First-principles data

Crystal  Space group  measured  Method  Enthalpy of formation [eV/atom]
Na$_3$SbTe$_3$  P2$_1$3, cubic  -  r²SCAN+rVV10  -0.77
AgSbI4  Cmcm  -  r²SCAN+rVV10  -0.28
ScSnCl4F  C2  -  r²SCAN+rVV10  -2.26
BrF$_2$Rb  R$\bar{3}$m, rhombohedral  -  r²SCAN+rVV10  -1.90
SrNbO3  P4/mbm  -  r²SCAN  -3.10
B$_4$MoRu$_4$Ta  P1, triclinic  -  GGA-PBE  -0.39
CoGeMnRh  F$\bar{4}$3m, cubic  -  r²SCAN  -0.42
RhSnSr  Pnma, orthorhombic  -  GGA-PBEsol  -0.60
BiIS  P4/nmm, tetragonal  BiIS (Pnma): formation enthalpy -121.2 kJ/mol (powder, 298 K, EMF with an ionic-liquid electrolyte)  rev-vdW-DF2  -0.32
Au$_3$Pd$_5$Th$_6$  R3, rhombohedral  -  GGA-PBE  -0.77
Bi$_2$MgO$_6$Ti  R3, rhombohedral  -  HSE  -2.08
rock salt SeTh  -  -  r²SCAN+rVV10  -1.74
Ge$_2$La$_3$Ni$_4$  P$\bar{6}$2m, hexagonal  -  r²SCAN  -0.55
AsAuCa  F$\bar{4}$3m, cubic  -  r²SCAN+rVV10  -0.80
CuLi$_2$P$_2$  P4/mbm, tetragonal  -  r²SCAN  -0.52
AlSc$_2$Tc  P4/mmm, tetragonal  -  GGA-PBEsol  -0.36
As$_2$BCuK$_2$  C2/m, monoclinic  -  r²SCAN+rVV10  -0.14
O$_4$RaSe  I4$_1$/a, tetragonal  -  GGA-PBEsol  -1.71
B2 AlIr  -  formation enthalpy -185.5 kJ/mol (powder, direct synthesis calorimetry)  r²SCAN  -1.04
LiN$_2$V  I$\bar{4}$2d, tetragonal  -  HSE  -0.89
Br$_2$SeZn$_2$  Cmc2$_1$, orthorhombic  -  HSE06+D3  -0.92
CsLa$_3$O$_5$  R3m, rhombohedral  -  r²SCAN  -2.91
LiMgPt$_3$Zn  P4mm, tetragonal  -  r²SCAN  -0.70
Na2Al2O(BO3)2  C2  -  r²SCAN  -2.77